First-principles data

Task: estimate the PET-MAD-S 1.6 (machine-learned potential) result for SiGe<sub>7</sub> in Pmm2, no. 25.
Answer: volume 22.6 Å³ per atom

Task: estimate the PET-MAD-S 1.6 (machine-learned potential) result for double perovskite LiLa<sub>2</sub>TaO<sub>6</sub> (+1% biaxial strain in the (001) plane).
Answer: volume 12.9 Å³ per atom

Task: estimate the PET-OMAD-S (machine-learned potential) result for SnGeO<sub>4</sub> in P321, no. 150 (at 0.5 GPa).
Answer: volume 20.0 Å³ per atom

Task: estimate the rev-vdW-DF2 result for Al2B2N3As in Pmm2.
Answer: volume 12.9 Å³ per atom

Q: What does PET-OMat-S+D3(BJ) (machine-learned potential) give for AlGa<sub>5</sub>N<sub>6</sub> in P-6m2, no. 187?
A: The volume is 15.8 Å³ per atom.

Task: estimate the MACE-MPA-0 (machine-learned potential) result for Ge<sub>3</sub>Si<sub>3</sub>N<sub>8</sub> in R3, no. 146.
Answer: volume 10.7 Å³ per atom

Q: What does DFT (PBE) give for cubic cadmium sulfide in F-43m, no. 216 (at 2 GPa)?
A: The volume is 25.2 Å³ per atom.
As measured, CdS (F-43m) at ambient pressure has a volume of 24.81 Å³/atom (diffraction).

Q: What does DFT (PBE) give for InSb (indium antimonide) in P4/mmm, no. 123 (at 1.5 GPa)?
A: The volume is 28.8 Å³ per atom.
Experiment gives InSb (F-43m) at ambient pressure a volume of 34.12 Å³/atom (diffraction).

Q: What does DFT (LDA) give for MoSSe in P-6m2, no. 187?
A: The volume is 18.2 Å³ per atom.

Q: What does GFN1-xTB (tight binding) give for Ge<sub>3</sub>Si<sub>13</sub> in Cm, no. 8 (-1.6% biaxial strain in the (001) plane)?
A: The volume is 22.0 Å³ per atom.

Q: What does PBE+U give for Si2GeO6 in C222?
A: The volume is 15.0 Å³ per atom.

Task: estimate the PBE+D3(BJ) result for SnZnO2 in P4mm.
Answer: volume 15.7 Å³ per atom

Task: estimate the PET-OMat-S (machine-learned potential) result for ZrSiC<sub>2</sub> in R3m, no. 160.
Answer: volume 13.6 Å³ per atom

Task: estimate the DFT (PBE) result for Cu<sub>3</sub>CTe in Pmmm, no. 47.
Answer: volume 15.7 Å³ per atom

Task: estimate the PET-OMAD-S (machine-learned potential) result for NbSiC2 in P63mc (P3m1 order with 50% unlike pairs).
Answer: volume 12.2 Å³ per atom

Task: estimate the DFT (PBEsol) result for RuCoSi<sub>2</sub> in P4/mmm, no. 123 (at 6 GPa).
Answer: volume 11.2 Å³ per atom

Q: What does MACE-MPA-0 (machine-learned potential) give for Mg3FeSi2O8 in Pmc21 (-1% biaxial strain in the (001) plane)?
A: The volume is 10.9 Å³ per atom.

Task: estimate the SevenNet-l3i5 (machine-learned potential) result for In<sub>2</sub>GaAl<sub>3</sub>Sb<sub>3</sub>As<sub>3</sub> in Cm, no. 8.
Answer: volume 28.5 Å³ per atom

Q: What does DFT (PBE) give for CSi<sub>3</sub> in P3m1, no. 156?
A: The volume is 14.8 Å³ per atom.

Q: What does PET-OMat-S (machine-learned potential) give for Zr<sub>2</sub>FeNi<sub>3</sub> in R-3m, no. 166?
A: The volume is 14.1 Å³ per atom.

Task: estimate the SevenNet-l3i5 (machine-learned potential) result for Ti<sub>2</sub>TaNbAl<sub>12</sub> in Pmmm, no. 47.
Answer: volume 16.0 Å³ per atom

Q: What does DFT (PBEsol) give for reidite (SiZrO<sub>4</sub>) (at 3 GPa)?
A: The volume is 9.7 Å³ per atom.
In the lab, SiZrO4 (I41/a) at ambient pressure shows a volume of 9.81 Å³/atom (diffraction).

Task: estimate the DFT (PBEsol) result for RbKS<sub>3</sub> in Cmc2<sub>1</sub>, no. 36 (-1.5% uniaxial strain along [001]).
Answer: volume 27.3 Å³ per atom

Q: What does DFT (r2SCAN) give for SnC in P63mc (started as P63mc)?
A: The volume is 16.1 Å³ per atom.

Q: What does EAM (force field) give for FePtNi6 in Pmm2 (+1% biaxial strain in the (001) plane)?
A: The volume is 11.2 Å³ per atom.

Task: estimate the CHGNet 0.3.0 (machine-learned potential) result for pyrite-type SnO2 in Pa-3 (+1% biaxial strain in the (111) plane).
Answer: volume 11.7 Å³ per atom
As measured, unstrained SnO2 (P42/mnm) has a volume of 11.92 Å³/atom (diffraction).

Q: What does DFT (r2SCAN) give for TaNbO5 in Pm (at 4.5 GPa)?
A: The volume is 13.6 Å³ per atom.

Task: estimate the rSCAN result for CoPdGe<sub>2</sub> in Pmn2<sub>1</sub>, no. 31.
Answer: volume 14.4 Å³ per atom

Task: estimate the DFT (PBEsol) result for In<sub>4</sub>O<sub>4</sub>SeS in P-6m2, no. 187 (+1% biaxial strain in the (0001) plane).
Answer: volume 15.3 Å³ per atom

Q: What does RPBE give for SrNi<sub>2</sub>As<sub>2</sub> in I4/mmm, no. 139?
A: The volume is 19.1 Å³ per atom.

Task: estimate the DFT (PBEsol) result for PbGeCSi in Pm, no. 6 (+0.5% biaxial strain in the (001) plane).
Answer: volume 21.4 Å³ per atom

Task: estimate the DFT (r2SCAN) result for Zr<sub>2</sub>Si<sub>4</sub>CGe<sub>5</sub> in P3m1, no. 156.
Answer: volume 19.2 Å³ per atom